Calculated properties

NaPb5 (space group P-421m) / r²SCAN / V/N 33.5 Å³ per atom
Hf2SSe3 (space group P3m1), -1.5% biaxial strain in the (0001) plane / optB88-vdW / V/N 24.2 Å³ per atom
orthorhombic ordered Hg0.4Zn0.6S0.8Se0.2 (space group Imm2) / GGA-PBEsol / V/N 22.2 Å³ per atom
MgO (space group Fm-3m) / PET-MAD-S 1.6 (machine-learned potential) / V/N 9.3 Å³ per atom [observed: volume 9.35 Å³/atom (300 K, diffraction)]
NbZrO4 (space group P-4m2), +1.2% biaxial strain in the (001) plane / GGA-PBEsol / V/N 10.9 Å³ per atom
monoclinic Li2AgAl3O6 (space group C2/m) / GGA-PBE / V/N 9.5 Å³ per atom
TaWS2Te2 (space group Cm), +2% uniaxial strain along [010] / rev-vdW-DF2 / V/N 22.2 Å³ per atom
monoclinic Al7N2P3As2 (space group Cm) / LDA / V/N 17.0 Å³ per atom